First-principles data

We ran LAK on monoclinic AgCrP2S6 (silver chromium thiophosphate) (P2/c) (ε_[001] = +2.4%, uniaxial) (remark: not the ground state) and found that its net magnetization is 0.30 μB/atom.
When orthorhombic Fe2Co2Ni3 (Cmmm) is calculated with BEEF-vdW, the net magnetization is 1.51 μB/atom.
When orthorhombic BaCo2Si (Pmmn) is calculated with optPBE-vdW, the net magnetization is 0.42 μB/atom.
We ran PBEsol on Ta2IrCo3Ni2 (Cmmm) and found that its net magnetization is 0.18 μB/atom.
We ran r²SCAN on cubic VS2 (vanadium disulfide) (Fd-3m) and found that its net magnetization is 0.33 μB/atom.
When orthorhombic Co2Ge (dicobalt germanide) (Pnma) (FM) is calculated with LDA, the net magnetization is 0.16 μB/atom.
We ran LDA on tetragonal UMn2Ge2 (I4/mmm) and found that its net magnetization is 0.96 μB/atom. Measurements on it find a net moment of 1.2 μB/atom (roughly, at a low temperature, by pulsed-field magnetisation, on a single crystal).
We ran HSE06+D3(BJ) on trigonal Sn2V2SSe7 (P3m1) (at the lattice parameters of Ti2V2SSe7) and found that its net magnetization is 0.18 μB/atom.
When C14H12CoN2O10 (P-1) (at 8 GPa) is calculated with SCAN, the net magnetization is 0.00 μB/atom.
When B2 CoFe (Pm-3m) (+1.6% uniaxial strain along [001], other dimensions held) is calculated with PBEsol+SOC, the net magnetization is 2.25 μB/atom. Experimentally, unstrained CoFe (CuZn type, Pm-3m) has a saturation moment per atom of 2.35 μB (0 K, ordered state).
We ran PBEsol on tetragonal Co9ZnGa2 (P4/mmm) (external pressure of 8 GPa) and found that its net magnetization is 1.02 μB/atom.
When monoclinic Co4Pd3Ni2 (C2/m) is calculated with PBEsol, the net magnetization is 1.05 μB/atom.
When cubic Co7Ag (Fm-3m) is calculated with PBEsol+SOC, the net magnetization is 1.48 μB/atom.
When Fe7Pd (I4/mmm) is calculated with optB86b-vdW, the net magnetization is 2.34 μB/atom.
We ran HSEsol on tetragonal MnRu2PdCo2 (P4mm) (remark: not the ground state) and found that its net magnetization is 1.92 μB/atom.
When MnZnS2 (P3m1) (spins alternating (10-10) planes) is calculated with r²SCAN, the net magnetization is 0.00 μB/atom.